Computed values

ordered Sr0.5Ca0.5S (space group P4/mmm, tetragonal)
functional: r²SCAN
volume per atom: 25.5 Å³ per atom

AgNi2Al (space group P3m1, trigonal), -3.6% biaxial strain in the (10-10) plane
functional: EAM (force field)
volume per atom: 13.7 Å³ per atom

Zr3N4 (zirconium(IV) nitride) (space group Fd-3m, cubic)
functional: SevenNet-0+D3(BJ) (machine-learned potential)
volume per atom: 13.7 Å³ per atom
experiment: Zr3N4 (I-43d): volume 10.94 Å³/atom (diffraction)

ordered In0.5Al0.5P (space group P3m1, trigonal)
functional: GFN1-xTB (tight binding)
volume per atom: 24.0 Å³ per atom

marcasite-type osmium diphosphide, +1.6% uniaxial strain along [010]
functional: r²SCAN
volume per atom: 14.9 Å³ per atom
experiment: unstrained OsP2 (Pnnm): volume 14.64 Å³/atom (diffraction)

ordered CdS0.5Se0.5 (space group P4/mmm, tetragonal)
functional: PW91
volume per atom: 22.4 Å³ per atom

TiGe (space group P6_3/mmc, hexagonal)
functional: LDA
volume per atom: 20.4 Å³ per atom

YNi2B2C (space group I4/mmm)
functional: PW91
volume per atom: 10.9 Å³ per atom

T-phase bismuth ferrite, at 1 GPa
functional: LDA
volume per atom: 12.4 Å³ per atom
experiment: BiFeO3 (R3c) at ambient pressure: volume 12.46 Å³/atom (298 K, diffraction)

Al5InN4As2 (space group Cm, monoclinic), +2.4% uniaxial strain along [001]
functional: PBEsol
volume per atom: 14.5 Å³ per atom

Hf2MoTiO8 (space group P-4m2)
functional: PBEsol
volume per atom: 10.2 Å³ per atom

Zn5S2Se2Te (space group I-4m2), +1% uniaxial strain along [001]
functional: PBEsol
volume per atom: 22.2 Å³ per atom

4H-silicon carbide (space group P6_3mc, hexagonal), -0.5% biaxial strain in the (10-10) plane
functional: GFN1-xTB (tight binding)
volume per atom: 11.2 Å³ per atom
experiment: unstrained SiC (R3m): volume 10.36 Å³/atom (diffraction)

β-brass (CuZn)
functional: WC
volume per atom: 12.3 Å³ per atom
experiment: volume 12.77 Å³/atom (diffraction)

HfZrSi2O8 (space group I-4m2, tetragonal), +0.5% biaxial strain in the (110) plane
functional: PET-OMat-S (machine-learned potential)
volume per atom: 11.1 Å³ per atom

CdSe (space group Fm-3m)
functional: PBEsol
volume per atom: 22.4 Å³ per atom
experiment: CdSe (P63mc): volume 28.05 Å³/atom (diffraction)